DFT results

Formula	Space group	System	Functional	Remark	Result	observed
In2GaP2As	Cm	-	DFT-PBEsol	-	lowest optical phonon at the zone centre (negative if imaginary) 57.80 cm⁻¹; mean lattice thermal conductivity at 300 K 22.59 W/(m K); mean lattice thermal conductivity at 300 K with a single isotope of each element 22.74 W/(m K)	-
BeP	C2/m	-	DFT-r2SCAN	-	lowest optical phonon at the zone centre (negative if imaginary) 220.9 cm⁻¹; mean lattice thermal conductivity at 300 K 44.79 W/(m K); mean lattice thermal conductivity at 300 K with a single isotope of each element 44.79 W/(m K)	-
Heusler ZrRu2Sn	-	(001)-plane biaxial strain: +1%, cell clamped out of plane	HISS	-	lowest optical phonon at the zone centre (negative if imaginary) 185.8 cm⁻¹	-
Hg3STe2	Imm2	-	Stillinger-Weber (force field)	-	lowest optical phonon at the zone centre (negative if imaginary) 46.94 cm⁻¹	-
SnCSi	P-3m1	-	DFT-HSE06	-	lowest optical phonon at the zone centre (negative if imaginary) 78.42 cm⁻¹	-
TaNb5N6	P-6m2	-	DFT-PBEsol	-	lowest optical phonon at the zone centre (negative if imaginary) 83.71 cm⁻¹; resistivity from phonons at 300 K (in the basal plane) 16.89 μΩ cm; resistivity from phonons at 300 K (along c) 17.62 μΩ cm; electron-phonon coupling constant λ 0.191; electrons' mean free path at 300 K 14.57 nm	-
Ba2Bi2O2Se3	C2/m	-	DFT-r2SCAN	-	lowest optical phonon at the zone centre (negative if imaginary) 47.93 cm⁻¹; mean electronic relative permittivity 7.931; long-wavelength refractive index (mean over directions) 2.816	-
Si3GeSn2	P3m1	-	DFT (LDA)	-	lowest optical phonon at the zone centre (negative if imaginary) 53.73 cm⁻¹	-
RbNaS	F-43m	-	DFT-PBEsol	-	lowest optical phonon at the zone centre (negative if imaginary) 110.8 cm⁻¹; mean electronic relative permittivity 3.501; long-wavelength refractive index (mean over directions) 1.871; birefringence (extraordinary less ordinary index) 0.000	-
carbon dioxide	P42/mnm	P = 6 GPa	DFT (LDA)	-	lowest optical phonon at the zone centre (negative if imaginary) 170.7 cm⁻¹	-
layered lithium cobalt dioxide	-	uniaxially strained by +1.2% along [1-100]	DFT-PBEsol	-	lowest optical phonon at the zone centre (negative if imaginary) 225.8 cm⁻¹; mean lattice thermal conductivity at 300 K 25.72 W/(m K); lattice thermal conductivity across the c axis at 300 K 35.26 W/(m K); lattice thermal conductivity along the c axis at 300 K 6.644 W/(m K); mean lattice thermal conductivity at 300 K with a single isotope of each element 26.14 W/(m K)	unstrained LiCoO2 (R-3m): thermal conductivity 4 W/(m K) (polycrystal, 280 K, steady-state)
Al4AsTe3	I4/mmm	-	HISS	-	lowest optical phonon at the zone centre (negative if imaginary) -79.74 cm⁻¹	-
Hf2PtH2	I4/mmm	-	DFT-HSE06	-	lowest optical phonon at the zone centre (negative if imaginary) 103.4 cm⁻¹	-
MgFe2SiP	I4mm	-	DFT-PBEsol	-	lowest optical phonon at the zone centre (negative if imaginary) 189.6 cm⁻¹	-
Hf2Pt2ZnHg	C2/m	+1.6% biaxial strain in the (001) plane	DFT-r2SCAN	-	lowest optical phonon at the zone centre (negative if imaginary) 48.43 cm⁻¹	-
RbTaF6	Fm-3m	+3% uniaxial strain along [111]	DFT-r2SCAN	doubtful: two programs disagree under PBEsol	lowest optical phonon at the zone centre (negative if imaginary) 15.80 cm⁻¹	-